{"compound": "cubic Fe2ReAl intermetallic", "space_group": "Fm-3m, cubic", "method": "DFT-r2SCAN", "maximum local magnetic moment [μB]": 2.43, "magnetic polarization J [T]": 0.00, "magnitude of the spin polarisation P at the Fermi energy [%]": 0.00, "lowest energy among non-FM spin configurations, referenced to FM [meV per magnetic atom]": -246}
{"compound": "orthorhombic yttrium iron hydride YFeH4", "space_group": "Cmcm, orthorhombic", "method": "r2SCAN+rVV10", "maximum local magnetic moment [μB]": 0.83, "magnetic polarization J [T]": 0.24, "lowest energy among non-FM spin configurations, referenced to FM [meV per magnetic atom]": 8}
{"compound": "cubic zirconium molybdenum nitride ZrMo3N4", "space_group": "Pm-3m, cubic", "method": "DFT-r2SCAN", "maximum local magnetic moment [μB]": 1.05, "magnetic polarization J [T]": 0.08, "magnitude of the spin polarisation P at the Fermi energy [%]": 9, "lowest energy among non-FM spin configurations, referenced to FM [meV per magnetic atom]": -70}
{"compound": "tetragonal Zn4MnTe4Se", "space_group": "I-4, tetragonal", "method": "DFT-r2SCAN", "remark": "the magnetic order is undecided", "maximum local magnetic moment [μB]": 4.37, "magnetic polarization J [T]": 0.21, "lowest energy among non-FM spin configurations, referenced to FM [meV per magnetic atom]": -4}
{"compound": "monoclinic potassium nickel fluoride K2Ni3F8", "space_group": "C2/m, monoclinic", "method": "r2SCAN+U", "remark": "the magnetic order is undecided", "maximum local magnetic moment [μB]": 1.75, "magnetic polarization J [T]": 0.36, "lowest energy among non-FM spin configurations, referenced to FM [meV per magnetic atom]": 0.0}
{"compound": "orthorhombic cesium yttrium manganese selenide CsYMnSe3", "space_group": "Cmcm, orthorhombic", "method": "DFT-r2SCAN", "maximum local magnetic moment [μB]": 4.15, "magnetic polarization J [T]": 0.00, "lowest energy among non-FM spin configurations, referenced to FM [meV per magnetic atom]": -63}
{"compound": "h-LuFeO3", "space_group": "P6_3cm, hexagonal", "method": "DFT-r2SCAN", "maximum local magnetic moment [μB]": 3.71, "magnetic polarization J [T]": 0.00, "lowest energy among non-FM spin configurations, referenced to FM [meV per magnetic atom]": -219, "observed": "ordered moment = 2.84 μB (for Fe, 6 K, neutron diffraction); LuFeO3 (orthorhombically distorted perovskite, Pnma): saturation magnetisation = 0.0119 T"}
{"compound": "NbVF6", "space_group": "R-3", "method": "r2SCAN+rVV10", "maximum local magnetic moment [μB]": 2.10, "magnetic polarization J [T]": 0.44, "lowest energy among non-FM spin configurations, referenced to FM [meV per magnetic atom]": 8}